Calculated properties

cubic scandium nitride / DFT (LDA) (remark: without LO-TO splitting) / highest Γ-point phonon frequency: 318 1/cm [measured: ScN (Fm-3m): highest zone-centre phonon 340.7 cm⁻¹ (film, spectroscopic ellipsometry)]